Simulation summary

compound; space group; case; experimental value; method; remark; result
Na4AgF3Br2; No. 71; +2% uniaxial deformation along [010]; -; DFT (PBEsol); -; "a 3.582 angstrom; lattice constant b 5.578 angstrom; lattice parameter c 18.48 angstrom; ρ 3.746 g/cc; mean nearest-neighbour distance 2.456 angstrom; distance from bromine to the closest atom in its first coordination shell 2.806 angstrom"
IrNiGe2; No. 31; biaxially strained by +0.5% in the (001) plane; -; DFT (PBE); -; "a 3.647 angstrom; lattice constant b 5.416 angstrom; lattice parameter c 6.111 angstrom; ρ 10.90 g/cc; mean nearest-neighbour distance 2.432 angstrom; distance from iridium to the closest atom in its first coordination shell 2.433 angstrom"
WPb2; No. 180; biaxially strained by +2% in the (0001) plane; -; DFT (PBEsol); -; "a 5.569 angstrom; lattice parameter c 7.433 angstrom; ρ 14.93 g/cc; mean nearest-neighbour distance 2.937 angstrom; distance from lead to the closest atom in its first coordination shell 2.937 angstrom; maximum distance from Pb to its first-shell neighbors 3.808 angstrom"
RuFeS4; No. 10; -; -; DFT (PBEsol); -; "a 4.456 angstrom; lattice constant b 3.454 angstrom; lattice parameter c 5.478 angstrom; ρ 5.617 g/cc; mean nearest-neighbour distance 2.237 angstrom; interaxial angle β in the conventional cell 90.05 °"
Li4Mg2SiSn; No. 35; +2% uniaxial deformation along [001]; -; DFT (PBEsol); -; "a 9.139 angstrom; lattice constant b 9.125 angstrom; lattice parameter c 6.687 angstrom; ρ 2.658 g/cc; mean nearest-neighbour distance 2.714 angstrom; distance from silicon to the closest atom in its first coordination shell 2.771 angstrom"
Mg3ZnO4; No. 123; 2.5 GPa; -; DFT (PBEsol); -; "a 2.976 angstrom; lattice parameter c 8.407 angstrom; ρ 4.510 g/cc; mean nearest-neighbour distance 2.092 angstrom; distance from oxygen to the closest atom in its first coordination shell 2.080 angstrom; maximum distance from O to its first-shell neighbors 2.123 angstrom"
orthorhombic NiGe; -; biaxially strained by +0.8% in the (001) plane; NiGe (Pnma): a = 5.4, b = 3.45, c = 5.85 Å (powder, X-ray diffraction, on the paper's own axes); DFT (PBE); -; "a 5.450 angstrom; lattice constant b 3.505 angstrom; lattice parameter c 5.778 angstrom; ρ 7.903 g/cc; mean nearest-neighbour distance 2.358 angstrom; distance from nickel to the closest atom in its first coordination shell 2.358 angstrom"
InAl2Sb3; No. 156; -; -; DFT (PBEsol); -; "a 4.446 angstrom; lattice parameter c 10.87 angstrom; ρ 4.766 g/cc; mean nearest-neighbour distance 2.690 angstrom"
TaSi5Ge6; No. 115; 6 GPa; -; DFT (PBEsol); -; "a 3.813 angstrom; lattice parameter c 16.87 angstrom; ρ 5.126 g/cc; mean nearest-neighbour distance 2.357 angstrom; distance from germanium to the closest atom in its first coordination shell 2.342 angstrom; maximum distance from Ge to its first-shell neighbors 2.497 angstrom"
perovskite TiFeO3; -; biaxially strained by +1% in the (100) plane; unstrained TiFeO3 (ilmenite, R-3): density = 4.7 g/cm³ (specific gravity); DFT (PBEsol); not the ground state; "a 5.149 angstrom; lattice constant b 7.477 angstrom; lattice parameter c 5.149 angstrom; ρ 5.083 g/cc; mean nearest-neighbour distance 1.970 angstrom; distance from oxygen to the closest atom in its first coordination shell 1.948 angstrom"
Cu6SnMoS8; No. 6; biaxially strained by +1% in the (001) plane; unstrained Cu6SnMoS8 (hemusite): density = 4.469 g/cm³ (calculated from X-ray cell); DFT (PBEsol); -; "a 6.241 angstrom; lattice constant b 7.528 angstrom; lattice parameter c 6.313 angstrom; ρ 4.772 g/cc; mean nearest-neighbour distance 2.272 angstrom; distance from tin to the closest atom in its first coordination shell 2.425 angstrom"
InAlPAs; No. 160; biaxially strained by -0.5% in the (0001) plane; -; DFT (PBEsol); -; "a 4.054 angstrom; lattice parameter c 20.16 angstrom; ρ 4.301 g/cc; mean nearest-neighbour distance 2.468 angstrom; distance from arsenic to the closest atom in its first coordination shell 2.444 angstrom; maximum distance from As to its first-shell neighbors 2.562 angstrom"
WVS4; -; nanosheet; -; DFT (PBE); -; "a 3.191 angstrom; lattice constant b 5.540 angstrom; mean nearest-neighbour distance 2.378 angstrom; out-of-plane distance between the outermost atoms 3.052 angstrom"
SrCa2Cr6Ge6; No. 71; -; -; DFT (PBE); -; "a 4.063 angstrom; lattice constant b 11.30 angstrom; lattice parameter c 12.21 angstrom"
Pr2MnIr5B2; P4/mbm; -; -; DFT (PBE); -; "a 9.831 angstrom; lattice parameter c 3.216 angstrom"
HfMo3N4; P-3m1; -1.5% biaxial strain in the (0001) plane; -; DFT (r2SCAN); -; "a 2.858 angstrom; lattice parameter c 11.54 angstrom; ρ 10.63 g/cc; mean nearest-neighbour distance 2.181 angstrom; distance from molybdenum to the closest atom in its first coordination shell 2.169 angstrom; maximum distance from Mo to its first-shell neighbors 2.184 angstrom"
ilmenite-type MnSnO3; -; -; a = 5.359, c = 14.505 Å (diffraction); DFT (PBEsol); not the ground state; "a 5.375 angstrom; lattice parameter c 14.35 angstrom; ρ 6.149 g/cc; mean nearest-neighbour distance 2.065 angstrom; distance from oxygen to the closest atom in its first coordination shell 2.058 angstrom; maximum distance from O to its first-shell neighbors 2.320 angstrom"
TiOHCl; Pmm2; -; -; DFT (PBEsol); -; "a 2.964 angstrom; lattice constant b 2.987 angstrom; lattice parameter c 5.431 angstrom; ρ 3.464 g/cc; mean nearest-neighbour distance 1.642 angstrom; distance from hydrogen to the closest atom in its first coordination shell 0.995 angstrom"
NbW2MoS8; Pmm2; -2% biaxial strain in the (010) plane; -; PBE+D3(BJ); -; "a 3.129 angstrom; lattice constant b 12.04 angstrom; lattice parameter c 5.427 angstrom; ρ 6.603 g/cc; mean nearest-neighbour distance 2.400 angstrom; distance from molybdenum to the closest atom in its first coordination shell 2.396 angstrom"
K3BiO3; P213; -0.75% biaxial strain in the (111) plane; -; DFT (PBEsol); -; "a 8.322 angstrom; ρ 4.315 g/cc; mean nearest-neighbour distance 2.326 angstrom; distance from oxygen to the closest atom in its first coordination shell 2.063 angstrom; maximum distance from O to its first-shell neighbors 2.065 angstrom; lattice strain perpendicular to the (111) planes 0.602 %"
WMoS3Se; No. 156; biaxially strained by +1.5% in the (0001) plane; -; PBE+D3(BJ); -; "a 3.229 angstrom; lattice parameter c 12.21 angstrom; ρ 6.854 g/cc; mean nearest-neighbour distance 2.435 angstrom; distance from tungsten to the closest atom in its first coordination shell 2.423 angstrom; maximum distance from W to its first-shell neighbors 2.424 angstrom"
Rb2Ni3HfF12; R-3m; -; -; PBE+U; -; "a 7.375 angstrom; lattice parameter c 19.11 angstrom"
Eu2IrIn8; No. 123; -; -; PBE+U; -; "a 4.752 angstrom; lattice parameter c 12.53 angstrom"
W3Mo3PtAg; No. 47; -; -; DFT (r2SCAN); -; "a 3.965 angstrom; lattice constant b 3.990 angstrom; lattice parameter c 7.904 angstrom; ρ 15.17 g/cc; mean nearest-neighbour distance 2.794 angstrom"